compound; space group; case; method; remark; result; experiment
Ba1 La1 Nb1 O6 Zn1; P1; -; SevenNet-0 (machine-learned potential); -; lowest optical phonon frequency at Γ (imaginary shown as negative) 100.5 1/cm; -
CaIn2Te4; Cccm; -; r2SCAN; -; reciprocal of the direction-averaged inverse hole effective mass 0.458 m0; -
Ag1 Rb1 S1; P63/mmc; -; GAM; -; lowest optical phonon frequency at Γ (imaginary shown as negative) 50.97 1/cm; -
alpha-hafnium; -; (10-10) plane strained biaxially by +0.5%; r2SCAN; -; volume 22 A^3/atom; unstrained Hf (P63/mmc): volume 22.35 Å³/atom (diffraction)
Na2 O2 Zn1; R-3m; -; SevenNet-0 (machine-learned potential); doubtful: it relaxed to a cell whose proportions differ from the given one's by over 8%; lowest optical phonon frequency at Γ (imaginary shown as negative) 80.97 1/cm; -
Ag3 I4 Li1; I-42m; (001) plane strained biaxially by +2%; HISS+SOC; -; calculated minimum vertical band gap 3.168 eV; -
Au3 Mg1 Mo2; P4/mmm; fixed MgMo2Rh3 cell; MS-B86bl; -; density of states N(E) averaged over approximately E_F ± 0.2 eV 0.667 states/eV per atom; -
Au1 I1 Rb2; Cmcm; -; r2SCAN; -; m_e* 0.61 m0; -